YMgPO2N2 (space group Pnma) / HSE06 / calculated least direct gap: 4.53 eV / calculated band gap with spin-orbit coupling: 4.53 eV
Y2IrO6 (space group P4_2/mnm) / HSE06 / calculated least direct gap: 1.84 eV
SrB2O2S2 (space group Pbcn) / HSE06 / calculated least direct gap: 5.06 eV
ScSiTe3 (space group P-1) / HSE06 / calculated least direct gap: 2.12 eV / calculated band gap with spin-orbit coupling: 1.31 eV
Mg2WMoN4 (space group P-6m2) / HSE06 / calculated least direct gap: 2.29 eV
Ba3Cu2In2O5Se2 (space group I4/mmm) / HSE06 / calculated least direct gap: 0.98 eV / calculated band gap with spin-orbit coupling: 0.90 eV; vs expt.: band gap 1.32 eV (powder, diffuse reflectance)
Ti2ON2 (space group P1) / HSE06 / calculated least direct gap: 2.08 eV
beta-SrCN2 (space group R-3m) / HSE06 / calculated least direct gap: 5.42 eV
NaNb3O8 (space group Pmmn) / HSE06 / calculated least direct gap: 4.39 eV / density: 4.17 g/cm³
Cs2PdSi5Se4S8 (space group I4/mcm) / HSE06 / calculated least direct gap: 3.10 eV
α-Zn2V2O7 (space group C2/c) / HSE06 / calculated least direct gap: 4.15 eV
ZnAlSbTe (space group P222_1) / r2SCAN / calculated least direct gap: 1.42 eV
AlGeSe3 (space group R-3) / HSE06+D3 / calculated least direct gap: 2.62 eV / calculated band gap with spin-orbit coupling: 2.23 eV / density: 5.12 g/cm³ / energy above competing phases: -9 meV/atom
ordered HfTe0.25Se1.75 (space group P3m1) / HSE06 / calculated least direct gap: 0.98 eV / calculated band gap with spin-orbit coupling: 0.60 eV
Li3InV2O8 (space group P4_332) / r2SCAN / calculated least direct gap: 3.42 eV
CrRhO3 (space group R-3) / r2SCANh / calculated least direct gap: 3.03 eV / density: 6.70 g/cm³ / energy above competing phases: 26 meV/atom
HgIn2Se4 (space group I-42m) / HSE06 / calculated least direct gap: 1.35 eV / calculated band gap with spin-orbit coupling: 1.22 eV; vs expt.: HgIn2Se4 (I-4): band gap 1.45 eV; HgIn2Se4 (I-4): band gap 1.58 eV (experimental column of Table 2)
Li2CdGeO4 (space group I-42m) / HSE06 / calculated least direct gap: 4.09 eV
Ba2PdAl2Si3S12 (space group I4/mcm) / HSE06 / calculated least direct gap: 3.07 eV
Tl2SiO5 (space group C2/c) / HSE06 / calculated least direct gap: 1.72 eV
BeCdSn2P4 (space group I-4) / HSE06 / calculated least direct gap: 1.59 eV / calculated band gap with spin-orbit coupling: 1.55 eV
hexagonal Be3N2 / HSE06 / calculated least direct gap: 6.16 eV; vs expt.: Be3N2 (Ia-3): band gap 3.8 eV (film, ellipsometry)
Mg6Ti9N16 (space group Cmcm) / HSE06 / calculated least direct gap: 1.55 eV
Ag2AuSc2GaO6 (space group P-3m1) / r2SCAN / calculated least direct gap: 1.80 eV